Simulation summary

With r²SCAN, we obtain for tetragonal cesium superoxide (I4/mmm) (+1.2% biaxial strain in the (001) plane) an atomic volume of 23.6 Å^3/atom. When unstrained CsO2 (I4/mmm) is measured, the volume is 24.55 Å³/atom (diffraction).
With GGA-PBEsol, we obtain for C1 Cl2 N2 Pb2 (C2/m) an average Pb-site bond length (3 nearest neighbors) of 2.579 Å.
With BEEF-vdW, we obtain for F6 N1 Nb1 O2 (C2/m) a formation energy per atom of -2.16 eV/atom.
With HSE, we obtain for Rh6Pt (C2/m) a calculated bandgap energy of 0.00 eV.
With PET-MAD-S 1.6 (machine-learned potential), we obtain for Fr4 Hg1 P2 (R-3m) a G_Hill of 6.90 GPa, an isotropic Young's modulus in the Voigt–Reuss–Hill (VRH) scheme of 18.22 GPa, an elastic modulus C11 of 26.93 GPa, an elastic modulus C12 of 12.93 GPa, an elastic modulus C13 of 9.26 GPa and an elastic modulus C33 of 36.36 GPa.
With r²SCAN, we obtain for In3VO7 (R3m) (+2% biaxial strain in the (0001) plane) a calculated bandgap energy of 3.08 eV.
Calculations on HgCr2O4 (I41/amd) (-1% biaxial strain in the (100) plane) with r²SCAN yield a largest local magnetic moment (spin contribution) of 2.425 μB, a strain energy per atom of 1.765 meV per atom and an average in-plane stress (σxx + σyy)/2 (tensile > 0) of -2.414 GPa. As measured, HgCr2O4 (Fd-3m) has an ordered moment of 1.74 μB (for Cr, assuming a single magnetic phase, at a low temperature, by neutron diffraction, on a polycrystal).
With MS-PBEl, we obtain for Au1 Pd3 Ta4 (Pm) a calculated bandgap energy of 0.00 eV.
With rVV10, we obtain for C3H9ClSi (P21/m) a calculated minimum direct energy gap of 5.613 eV.
Calculations on Ag6 Au2 Bi1 (Immm) (+0.75% shear strain between [100] and [001]) with r²SCAN (remark: doubtful) yield a DOS within ~0.2 eV of EF of 0.245 states/eV per atom.
Calculations on Co3 Mn1 (P-6m2) with GGA-PBEsol (remark: doubtful) yield a DOS within ~0.2 eV of EF of 1.396 states/eV per atom, a ⟨vF⟩ of 2.655 10⁵ m/s, a spin polarization ratio near the Fermi energy of 7.08 %, a G_Hill of 135.0 GPa, an isotropic Young's modulus in the Voigt–Reuss–Hill (VRH) scheme of 341.1 GPa and an elastic modulus C11 of 429.3 GPa.
Calculations on LuNi6Se8 (Fm-3m) (on the lattice of LuCu6Se8) with BLYP yield a DOS within ~0.4 eV of EF of 1.011 states/eV per atom.